Computed values

Crystal  Space group  Case  observed  Method  Remark  Result
BaCu4P2  R-3m  (01-15) surface  -  r2SCAN  perhaps lowered by a distortion  γ_surf 0.8 J m⁻²
Fe3Zn2 intermetallic  P-1  -  -  r2SCAN  -  elongation of the Wulff shape 1.07; flatness of the crystal's equilibrium form 1.042; area-weighted mean surface energy from the Wulff construction 1.80 J m⁻²; formation energy at a particle size of 5 nm 0.202 eV atom⁻¹; sphericity of the equilibrium crystal shape 0.95
Lu11Y12PdO24(O2)12  Cm  -  -  HSE06  -  calculated energy band gap 2.2 eV
1T-Ta2CS2  P-3m1  -  -  vdW-DF3-opt2  -  magnetization M 0.0 μB per atom
Rb3As2Cl9  Pnma  -  -  r2SCAN+rVV10  -  static dielectric constant κ 16
CaC2-type CeC2  -  -  volume = 16.21 Å³/atom (diffraction)  r2SCAN+rVV10  -  V/N 15 Å³ per atom
CaCN2  R-3m  -  formation enthalpy = -352 kJ/mol (298 K)  r2SCAN  -  heat of formation -1.0 eV atom⁻¹
Ba2Ga3Ge (barium gallium germanide)  P-6m2  (10-12) surface plane  -  r2SCAN+rVV10  -  γ_surf 0.7 J m⁻²
IrCu2  P-3m1  -  -  r2SCAN  -  density 13.99 g/cm^3; energy above the lowest-energy combination of other phases 54 meV/atom; E_coh 4.90 eV atom⁻¹; density of states at the Fermi level 0.65 per eV per atom
Li3Ni2In3 intermetallic  R3m  -  -  r2SCAN  -  shear modulus of elasticity 37 GPa; Young's modulus (Y) 95 GPa
HoRuGa3 intermetallic  Pm-3m  (100) surface plane  -  PBEsol  -  γ_surf 1.6 J m⁻²
Ca2Zn3Ge (calcium zinc germanide)  Pmc21  -  -  r2SCAN+rVV10  -  heat of formation -0.5 eV atom⁻¹
ordered Zr0.75Ti0.25O2  I-42m  -  -  DD-r2SCANH with spin-orbit coupling  -  calculated energy band gap 5.6 eV
Mo9Se11  Cmcm  -  -  r2SCAN  -  heat of formation -0.6 eV atom⁻¹
(010) Nb48Si15Sb surface  P1  -  -  r2SCAN  -  γ_surf 2.4 J m⁻²
Mg2HgCdS4  I-42m  (110) surface  -  r2SCAN  perhaps lowered by a distortion  γ_surf 0.6 J m⁻²